Computed values

ωB97X gives SrTiN2 (P4/nmm) a calculated E_g (direct) of 6.553 eV. In experiments on SrTiN2 (P4/nmm), the band gap is 1.63 eV (polycrystal, optical absorption edge). r2SCAN meta-GGA predicts that LiZnP (P63mc) has a calculated E_g (direct) of 1.657 eV.